- Sc-Ni-Ga compound ScNiGa [Imma]: r2SCAN meta-GGA formation energy per atom -0.64 eV/atom
- barium copper silver antimonide Ba₂CuAgSb₂ [P-6m2], 1 + 1 superlattice: HSE06 hybrid DFT calculated energy band gap 0.49 eV
- full-Heusler Co₂GeMn: r2SCAN meta-GGA density of states within about 0.4 eV of the Fermi energy 0.377 states/eV per atom, spin polarization near E_F 58.14 %, maximum spin magnetic moment on a single atom 3.245 Bohr magnetons, element-resolved orbital moment for the most magnetic element 0.012 Bohr magnetons; vs experiment: ordered moment 3.25 μB (for Mn, XMCD)
- AsGa₂In₂P₂Sb [C2], 3 + 3 superlattice: DFT-LDA (remark: doubtful: it includes the strain energy of another functional's geometry) formation energy per atom -0.20 eV/atom
- Mn-Rh-Zn compound MnRhZn₂ [P4/mmm]: DFT (PBEsol) crystal density 8.983 g/cm³, average nearest-neighbor distance 2.652 angstrom, cell parameter a 3.792 angstrom, c 3.709 angstrom, average distance from Rh to its 12 nearest neighbors 2.662 angstrom
- SrCuGaN [P4/nmm]: PET-MAD-S 1.6 (machine-learned potential) formation energy per atom -0.54 eV/atom
- manganese cobalt tin silicide Mn₄Co₂SnSi [P-4m2], 2 + 2 superlattice: DFT (PBEsol) (remark: doubtful) calculated energy band gap 0.00 eV
- Ta-Ti-Nb-Mo compound TaTiNb₄Mo₆ [Cmmm], 1 + 1 superlattice: DFT-LDA (remark: doubtful: it includes the strain energy of another functional's geometry) formation energy per atom -0.12 eV/atom
- Pt2CuIn [I4/mmm]: r2SCAN meta-GGA formation energy per atom -0.44 eV/atom
- Mo-Fe-Co-Ir compound Mo₂FeCoIr₄ [Pmmm], 2 + 2 superlattice: optPBE-vdW formation energy per atom -0.19 eV/atom
- Ir3PtCoNi [Pm], 1 + 1 superlattice: r2SCAN meta-GGA magnetic moment per atom 0.55 Bohr magnetons per atom
- Ru-Co-Cu-Al compound RuCoCuAl [P4mm]: PET-OMat-S (machine-learned potential) formation energy per atom -0.08 eV/atom
- Mn2CoIrPt4 [P4/mmm], 2 + 2 superlattice: DFT (PBEsol) (remark: not the ground state) V/N 13.7 Å3/atom
- In4AlBP2Bi4 [C222], 2 + 2 superlattice: r2SCAN meta-GGA V/N 29.7 Å3/atom
- Ti-Co-Al compound Ti₂CoAl₂ [I4mm]: DFT (PBEsol) V/N 14.2 Å3/atom
- Pt-Pd-Fe-Co compound Pt₂Pd₂Fe₃Co₃ [Pmn2₁], 2 + 2 superlattice: EAM (force field) B_0 189 GPa
- Pd2Pb2SeS [Pc], 2 + 2 superlattice: r2SCAN meta-GGA crystal density 9.444 g/cm³, average nearest-neighbor distance 2.576 angstrom, cell parameter a 6.269 angstrom, unit cell dimension b 6.420 angstrom, c 6.452 angstrom, ∠(a, c) of the conventional cell 90.98 deg
- Br₂CrFIn [P4/mmm]: r2SCAN meta-GGA cell parameter a 5.458 angstrom, c 3.952 angstrom, crystal density 4.875 g/cm³, average nearest-neighbor distance 2.556 angstrom, average distance from Br to its 2 nearest neighbors 2.729 angstrom
- Mg2La3Ga [Cmmm]: SOGGA density of states within about 0.4 eV of the Fermi energy 0.923 states/eV per atom
- A15 AlMo₃: DFT-LDA (remark: doubtful: it includes the strain energy of another functional's geometry) formation energy per atom -0.24 eV/atom
- ordered Pd₃Se₀.₅S₀.₅ [Amm2], 1 + 1 superlattice: r2SCAN meta-GGA average distance from Se to its 6 nearest neighbors 2.427 angstrom
- SrYO2I [I4mm]: HSE06 hybrid DFT formation energy per atom -2.94 eV/atom
- Nb-Mo compound NbMo₂ [P-3m1]: DFT (PBEsol) Debye temperature (elastic) 426.7 K
- Ti-Pt-Pd-Au compound TiPtPdAu [I-4m2]: EAM (force field) elastic modulus C44 58.56 GPa, ν (Hill average) 0.409, polycrystalline longitudinal sound velocity 3.930 km s⁻¹, polycrystalline shear wave velocity 1.543 km s⁻¹, Debye temperature (elastic) 206.1 K
- GeInBiSe [P3m1]: MACE-MPA-0+D3(BJ) (machine-learned potential) elastic modulus C44 13.76 GPa, highest Gamma-point phonon wavenumber of the calculated cell 222.6 cm⁻¹, ν (Hill average) 0.360
- Pt-Co-Ni compound Pt₄CoNi [P4/nmm], 2 + 2 superlattice: DFT (PBEsol) density of states within about 0.4 eV of the Fermi energy 1.235 states/eV per atom, spin polarization near E_F -34.64 %, maximum spin magnetic moment on a single atom 1.969 Bohr magnetons, element-resolved orbital moment for the most magnetic element 0.052 Bohr magnetons, Hill shear modulus 105.7 GPa, E_VRH 279.6 GPa
- hafnium zirconium titanium nitride HfZrTi₂N₄ [P2/m]: r2SCAN meta-GGA density of states within about 0.4 eV of the Fermi energy 0.387 states/eV per atom
- AgPN2 [I-42d]: TASK average electron effective mass 0.47 m0
- Hf-Ru-Cu compound HfRu₂Cu [P4/mmm]: TM formation energy per atom -0.21 eV/atom
- MoWPt4Co2 [C2/m], 2 + 2 superlattice: SevenNet-l3i5 (machine-learned potential) formation energy per atom -0.26 eV/atom
- MnSeS [P-3m1], 2 + 2 superlattice: HSE06 hybrid DFT magnetic moment per atom 1.00 Bohr magnetons per atom
- Ta-Co compound TaCo₃ [I4/mmm]: DFT (PBEsol) V/N 11.7 Å3/atom; vs experiment: TaCo3 (Pm-3m): volume 12.36 Å³/atom (diffraction)